With DFT (LDA), we obtain for hexagonal BN (P6̄m2, #187) a volume per atom of 8.5 Å3/atom. As measured, BN (F-43m) has a volume of 5.91 Å³/atom (diffraction).
With EAM (force field), we obtain for WMo (Pmmm) a volume per atom of 15.9 Å3/atom.
With DFT-PBE, we obtain for spinel CdAl₂O₄ a volume per atom of 10.9 Å3/atom.
Calculations on orthorhombic K₂PbPBr (Cmmm, #65) with DFT-PBE (remark: doubtful: the k-mesh, or the interpolation on it, may be too coarse) yield a volume per atom of 36.8 Å3/atom.
Calculations on cubic TcNi₃ (Pm3̄m, #221) with MACE-MPA-0 (machine-learned potential) yield a volume per atom of 12.0 Å3/atom.
With MACE-MPA-0 (machine-learned potential), we obtain for tetragonal In₂AlSb₃ (I4̄m2, #119) a volume per atom of 33.8 Å3/atom.
Calculations on trigonal AgCu (P3m1, #156) with DFT-PBEsol yield a volume per atom of 14.2 Å3/atom.
Calculations on trigonal ordered ZnS₀.₅Te₀.₅ (P3m1, #156) with DFT-r2SCAN yield a volume per atom of 24.0 Å3/atom.